Na2LiN9 (#12) by HSE06 → calculated energy gap 5.20 eV
Ba2HfZrO6 (#225) by r2SCAN → lowest zone-center optical phonon frequency (negative if imaginary) 53.94 cm⁻¹
ZnCd2HgS4 (P-42m) by PET-OMat-S (machine-learned potential) → V/N 24.7 Å^3/atom
Li3Mg2BiO6 (#12) by PBEsol → calculated Eg (direct) 2.305 eV
Zn2AlIn3O8 (#166) by r2SCAN+D4 → ε(0) 10.7
AgGaSiSe4 (#82) by PBEsol (remark: without LO-TO splitting) → highest phonon wavenumber at q = 0 (without LO–TO splitting) 409 cm⁻¹
NaLiTiTeO6 (#146) by MACE-MPA-0 (machine-learned potential) → Debye temperature from elastic constants 398.2 K
ordered In0.2Al0.8N (#166), at 12 GPa by HSE06 → calculated energy gap 4.60 eV; vs experimental value: In0.2Al0.8N (alloy, P63mc): band gap = 4.24 eV (film, along c, 300 K, spectroscopic ellipsometry)
HfCo2Si2 (#139) by PBEsol → electron-phonon resistivity at 300 K 12.5 micro-ohm cm
SrRhF6 (#148) by r2SCAN → lowest zone-center optical phonon frequency (negative if imaginary) 97.39 cm⁻¹
RhAl3 (#223) by PBEsol → lowest zone-center optical phonon frequency (negative if imaginary) 124.5 cm⁻¹, λ 0.135, electronic mean free path ℓ at 300 K 19.49 nm
LaBiAl2O6 (Imm2), -3% uniaxial strain along [100] by LAK → calculated energy gap 4.27 eV
Cu4Bi (#87) by MACE-MPA-0 (machine-learned potential) → ΔHf 0.20 eV per atom
La2O2S (Pnnm) by HSE06+BSE → real part of the complex refractive index at 589 nm with excitonic effects 2.471; vs experimental value: La2O2S (P-3m1): refractive index = 2.21
Zn5S4Se (R3m) by Stillinger-Weber (force field) → V/N 20.4 Å^3/atom
Cs2AuI (R-3m) by SevenNet-0 (machine-learned potential) → bulk elastic modulus 8 GPa